Computed values

potassium monoferrite (KFeO₂) (space group Pna2₁, #33) by r2SCAN+U -> density 3.20 g/cm³, energy above competing phases 86 meV/atom
Sr2CuO3 (space group Immm) by r2SCAN+U -> volume 14 Å³/atom [experiment: volume 14.54 Å³/atom (diffraction)]
V₆Mo₁₃N₂₀ (space group P3̄1m, #162) by DFT (r2SCAN) -> density 8.10 g/cm³, energy above competing phases 16 meV/atom, cohesive energy 5.84 eV/atom, states at Fermi level 0.25 per eV per atom
Re4OsC (space group P-6m2) by the RPA on the bulk modulus (on r2SCAN's orbitals) -> bulk modulus by the RPA 388 GPa